Simulation summary

LiReNiAl3 (space group P4mm) was studied in r2SCAN+rVV10, where its largest atomic moment equals 0.32 μB, its magnetisation equals 0.00 T, its size of the spin polarisation at Fermi level equals 0.0 % and its lead of parallel spins over the best other order equals -14 meV per magnetic atom.
Within r2SCAN+rVV10, orthorhombic GdSBr (space group Pmmn) is found to have a largest atomic moment of 6.96 μB, a magnetisation of 0.00 T and a lead of parallel spins over the best other order of -4 meV per magnetic atom.
orthorhombic Co2Ni3RuP3 (space group Amm2) was studied in r2SCAN (remark: the magnetic order is undecided), where its largest atomic moment equals 0.18 μB, its magnetisation equals 0.00 T, its size of the spin polarisation at Fermi level equals 0.0 % and its lead of parallel spins over the best other order equals -0.8 meV per magnetic atom.
Within r2SCAN, hexagonal GdCu2 (space group P6/mmm) is found to have a largest atomic moment of 7.12 μB, a magnetisation of 0.00 T, a size of the spin polarisation at Fermi level of 0.0 % and a lead of parallel spins over the best other order of -11 meV per magnetic atom.
Within r2SCAN+rVV10, HgTaSeS (space group P3m1) (remark: the magnetic order is undecided) is found to have a largest atomic moment of 0.09 μB, a magnetisation of 0.03 T, a size of the spin polarisation at Fermi level of 25 % and a lead of parallel spins over the best other order of 1.6 meV per magnetic atom.
cubic Ba2FeNbO6 (BFN) (space group Fm-3m) was studied in r2SCAN, where its largest atomic moment equals 3.95 μB, its magnetisation equals 0.00 T and its lead of parallel spins over the best other order equals -32 meV per magnetic atom.
Within r2SCAN, orthorhombic ZrFe2CP (space group Cmcm) is found to have a largest atomic moment of 1.71 μB, a magnetisation of 0.00 T, a size of the spin polarisation at Fermi level of 0.0 % and a lead of parallel spins over the best other order of -85 meV per magnetic atom.
orthorhombic Ca2YPd (space group Pnma) was studied in r2SCAN, where its largest atomic moment equals 0.08 μB, its magnetisation equals 0.05 T and its size of the spin polarisation at Fermi level equals 8 %.
Within r2SCAN, cubic perovskite BaFeO3 is found to have a largest atomic moment of 3.29 μB, a magnetisation of 0.76 T, a size of the spin polarisation at Fermi level of 98 % and a lead of parallel spins over the best other order of 14 meV per magnetic atom. In the lab, it shows a saturation moment per atom of 0.7 μB (cubic perovskite, powder, in a saturating field, magnetisation).
Within r2SCAN, Sr2MnIrSi2 (space group P-4m2) (remark: the magnetic order is undecided) is found to have a largest atomic moment of 3.00 μB, a magnetisation of 0.22 T, a size of the spin polarisation at Fermi level of 4 % and a lead of parallel spins over the best other order of 1 meV per magnetic atom.
Within r2SCAN, orthorhombic CrFeP2 (space group Pmn21) is found to have a largest atomic moment of 1.88 μB, a magnetisation of 0.75 T, a size of the spin polarisation at Fermi level of 40 % and a lead of parallel spins over the best other order of 12 meV per magnetic atom.
Within r2SCAN+rVV10, monoclinic TiVS4 (space group C2/m) (remark: the magnetic order is undecided) is found to have a largest atomic moment of 1.07 μB, a magnetisation of 0.11 T, a size of the spin polarisation at Fermi level of 83 % and a lead of parallel spins over the best other order of 2 meV per magnetic atom.